First-principles data

When ordered Hf0.25Zr0.25Ti0.5Si0.75Ge0.25 (space group No. 6) is calculated with LDA, the density of states within about 0.4 eV of the Fermi energy is 0.386 states/eV per atom.

When In3AsSb2(010) surface (space group No. 44) (13.5 Å slab) is calculated with HSE06, the ionization energy is 5.0 eV.

When zinc-blende AlSb is calculated with GW (G₀W₀@PBE), the theoretical bandgap energy is 1.6 eV. In experiments on AlSb (F-43m), the band gap is 1.63 eV (zincblende).

When wurtzite CdSe(10-10) surface (space group No. 186) (3.8 Å slab) is calculated with WC, the ionization energy is 5.6 eV. Experimentally, CdSe (P63mc) has an ionisation energy of 6.62 eV (photoemission).

We ran PBE+D3(BJ) on the Sn_Pt defect (next to 6 Se) in Pt3S2Se4 (space group No. 164) (1 out of 12) and found that its ΔE_sub is 0.1 eV.

When the (001) surface of CoCu (space group P2/m) (12.1 Å film) is calculated with MEAM (force field), the surface formation energy is 1.4 J/m².

When a neutral Se interstitial in trigonal Se (space group P3121) (27-atom cell, from the pure elements) is calculated with PBE+D3(BJ), the formation energy is 2.2 eV.

We ran PBE+D3(BJ) on a nanosheet of NbMoReS6 (space group No. 8) (1L) (remark: doubtful) and found that its me* is 0.75 m₀.